First-principles data

Crystal, Symmetry, System, Theory, Remark, Result, observed
TlPbGeO3F, P-6m2, -, SCAN0, -, calculated lowest direct bandgap 4.895 eV, -
Li4TiS4 (lithium titanium sulfide), I-42m, -, hybrid DFT (HSE06), -, conduction-band effective mass 1.06 m₀, -
Mg2HgZnS4, Cm, +3% biaxial strain in the (010) plane, hybrid DFT (HSE06), -, lattice parameter a 13.62 Å; length of lattice vector b 3.904 Å; lattice parameter c 7.177 Å; crystal density 3.913 g/cm3; mean nearest-neighbour distance 2.441 Å; d_min(Zn–first shell) 2.392 Å, -
ilmenite-type ZnSnO3, -, -, rigid-ion Morse (force field), -, average volume per atom 11.2 Å³ per atom, -
Ag2ZnAlTe4 (silver zinc aluminum telluride), Ama2, -, HSE03, -, calculated VBM–CBM gap 0.00 eV, -
Cu2GeSe3, Cmc21, -1.5% biaxial strain in the (010) plane, PET-OMat-S (machine-learned potential), -, average volume per atom 21.9 Å³ per atom, "unstrained Cu2GeSe3 (Cc): volume = 21.48 Å³/atom (293 K, diffraction)"
CdZn2SeTe2, P3m1, -0.75% uniaxial strain along [11-20], WC, -, average volume per atom 27.7 Å³ per atom, -
C18H12Br4, P-1, -, DFT (LDA), -, calculated lowest direct bandgap 1.291 eV, -
Nb-Ni-Zn compound Nb2Ni2Zn3, C2/m, -, DFT (PBEsol), -, average volume per atom 13.8 Å³ per atom, -
Ni-Fe-Co compound NiFeCo6, Cmmm, -, DFT (LDA), -, calculated VBM–CBM gap 0.00 eV, -
CaInF6 (calcium indium fluoride), Fm-3m, -, DFT (LDA), -, average volume per atom 19.1 Å³ per atom, -
AsCl5, P21/c, lattice parameters set to SbCl5 values, r²SCAN+D3(BJ), doubtful, reciprocal of the direction-averaged inverse hole effective mass 4.829 m₀, -
ZrZn2Sb, I-4m2, -, DFT (LDA), doubtful: it includes the strain energy of another functional's geometry, formation energy per atom -0.35 eV per atom, -
Ir8Li3ZnGe4 (iridium lithium zinc germanide), I4/mmm, -, hybrid DFT (HSE06), -, density of states N(E) averaged over approximately EF ± 0.4 eV 0.167 states/eV per atom, -
rhombohedral AgBiSe2, -, under 6 GPa, MN12-L, -, calculated VBM–CBM gap 0.44 eV, AgBiSe2 (P-3m1) at ambient pressure: band gap = 0.6 eV (at an unstated temperature)
Ba5Bi2OSe, P4/mmm, -, DFT (r2SCAN), -, calculated lowest direct bandgap 0.835 eV, -